{"formula": "Ni-Al compound NiAl", "sg": "Pmmn", "case": "on the lattice of NiSi", "xc": "DFT-PBE", "density of states within about 0.2 eV of the Fermi level [states/eV per atom]": 0.534, "mean Fermi velocity [10⁵ m/s]": 5.118}
{"formula": "K", "sg": "Im-3m", "experiment": "shear modulus 1.3 GPa (bcc), Young's modulus 3.5 GPa, C11 3.7 GPa (bcc, single crystal, 298 K), C12 3.14 GPa (A2, single crystal, 298 K, adiabatic)", "xc": "DFT-PBE", "density of states within about 0.2 eV of the Fermi level [states/eV per atom]": 0.746, "mean Fermi velocity [10⁵ m/s]": 8.349, "shear modulus (Hill average) [GPa]": 1.25, "Young's modulus (Hill average) [GPa]": 3.35, "elastic constant C11 [GPa]": 4.07, "elastic constant C12 [GPa]": 3.39}
{"formula": "S2 Se4 Ta3", "case": "two-dimensional structure, on the lattice of Pt3Se4S2", "xc": "DFT-PBEsol", "density of states within about 0.2 eV of the Fermi level [states/eV per atom]": 0.528}
{"formula": "ordered AlP₀.₅Sb₀.₅", "sg": "P4/mmm", "case": "at 6 GPa", "xc": "DFT-PBEsol", "density of states within about 0.2 eV of the Fermi level [states/eV per atom]": 0.471}
{"formula": "C1 Ge3 Si2", "sg": "P3m1", "case": "-1% biaxial strain in the (11-20) plane", "xc": "DFT-PBEsol", "density of states within about 0.2 eV of the Fermi level [states/eV per atom]": 0.084, "energy relative to the unstrained cell [meV/atom]": 2.510, "mean in-plane stress, positive in tension [GPa]": -2.091}
{"formula": "Nb₂ZrO₆ (niobium zirconium oxide)", "sg": "Immm", "case": "-0.75% biaxial strain in the (001) plane", "xc": "DFT-PBE", "density of states within about 0.2 eV of the Fermi level [states/eV per atom]": 1.003, "energy relative to the unstrained cell [meV/atom]": 1.423, "mean in-plane stress, positive in tension [GPa]": -2.712}
{"formula": "MnFePt2", "sg": "I-4m2", "case": "-1% uniaxial strain along [001]", "xc": "LDA (VWN)", "density of states within about 0.2 eV of the Fermi level [states/eV per atom]": 0.820, "mean Fermi velocity [10⁵ m/s]": 2.832, "spin polarisation near the Fermi level [%]": 56.68, "largest spin moment on one atom [μB]": 3.353}
{"formula": "ordered Hf₀.₅Ti₀.₅Ge", "sg": "Cmmm", "xc": "vdW-DF-C09", "density of states within about 0.2 eV of the Fermi level [states/eV per atom]": 0.465, "mean Fermi velocity [10⁵ m/s]": 3.725}
{"formula": "La₂Au₄CdGe (lanthanum gold cadmium germanide)", "sg": "R3̄m", "case": "+0.8% biaxial strain in the (10-10) plane", "xc": "DFT-PBEsol", "remark": "doubtful: the k-mesh, or the interpolation on it, may be too coarse", "density of states within about 0.2 eV of the Fermi level [states/eV per atom]": 0.466}
{"formula": "P2 Pb1 Si1", "sg": "P3m1", "case": "-1.5% biaxial strain in the (0001) plane", "xc": "optB88-vdW", "density of states within about 0.2 eV of the Fermi level [states/eV per atom]": 0.094}
{"formula": "LiAg₂Ge (lithium silver germanide)", "sg": "Fm3̄m", "xc": "PW91", "density of states within about 0.2 eV of the Fermi level [states/eV per atom]": 0.253, "mean Fermi velocity [10⁵ m/s]": 9.916}
{"formula": "Ag-Cu-Ga compound Ag₃Cu₃Ga₂", "sg": "P6̄m2", "xc": "DFT-PBEsol", "density of states within about 0.2 eV of the Fermi level [states/eV per atom]": 0.301}
{"formula": "Ta₃WC₄ (tantalum tungsten carbide)", "sg": "R3̄m", "case": "+2% uniaxial strain along [0001]", "xc": "rev-vdW-DF2", "density of states within about 0.2 eV of the Fermi level [states/eV per atom]": 0.345}
{"formula": "ordered Hf₀.₅Ti₀.₅Si", "sg": "Pmc2₁", "case": "-3% uniaxial strain along [010]", "xc": "WC", "density of states within about 0.2 eV of the Fermi level [states/eV per atom]": 0.258}
{"formula": "La-V-Zn compound LaVZn₂", "sg": "P4/mmm", "case": "on the lattice of LaMnZn2", "xc": "WC", "remark": "doubtful", "density of states within about 0.2 eV of the Fermi level [states/eV per atom]": 1.085}
{"formula": "LaRu₃Si₂ (lanthanum ruthenium silicide)", "sg": "P6/mmm", "case": "on the lattice of ThRu3Si2", "xc": "SCAN", "density of states within about 0.2 eV of the Fermi level [states/eV per atom]": 0.847}
{"formula": "Mg-La-Al compound MgLa₆Al", "sg": "P4/mmm", "case": "+3% uniaxial strain along [001], other dimensions held", "xc": "PW91", "density of states within about 0.2 eV of the Fermi level [states/eV per atom]": 1.348}
{"formula": "Bi₃Sb (bismuth antimonide)", "sg": "Cm", "case": "+2.25% uniaxial strain along [100], other dimensions held", "xc": "WC", "remark": "doubtful", "density of states within about 0.2 eV of the Fermi level [states/eV per atom]": 0.102}
{"formula": "ZrTiN2", "sg": "R-3m", "xc": "DFT (LDA)", "density of states within about 0.2 eV of the Fermi level [states/eV per atom]": 0.406, "mean Fermi velocity [10⁵ m/s]": 6.655}
{"formula": "ordered Ta₀.₅Nb₀.₅Co₃", "sg": "P4/mmm", "case": "+1.6% uniaxial strain along [001]", "xc": "DFT-PBE", "density of states within about 0.2 eV of the Fermi level [states/eV per atom]": 1.041, "energy relative to the unstrained cell [meV/atom]": 2.498, "uniaxial stress, positive in tension [GPa]": 4.174}
{"formula": "L10 FePd", "sg": "P4/mmm", "experiment": "ordered moment 3.01 μB (for Fe, extrapolated from room temperature to 0 K, by neutron diffraction)", "xc": "DFT (LDA)", "density of states within about 0.2 eV of the Fermi level [states/eV per atom]": 0.622, "mean Fermi velocity [10⁵ m/s]": 4.788, "spin polarisation near the Fermi level [%]": -58.02, "largest spin moment on one atom [μB]": 2.786}
{"formula": "B1 O4 V1", "sg": "Cmmm", "case": "at 15 GPa", "xc": "DFT-PBEsol", "density of states within about 0.2 eV of the Fermi level [states/eV per atom]": 0.136}
{"formula": "In2PSb", "sg": "R3m", "case": "+1.5% uniaxial strain along [0001]", "xc": "vdW-DF-cx", "density of states within about 0.2 eV of the Fermi level [states/eV per atom]": 0.052, "energy relative to the unstrained cell [meV/atom]": 1.676, "uniaxial stress, positive in tension [GPa]": 1.164}
{"formula": "Nb3Pt3SnGeSi2", "sg": "Pm", "xc": "DFT (r2SCAN)", "density of states within about 0.2 eV of the Fermi level [states/eV per atom]": 0.385}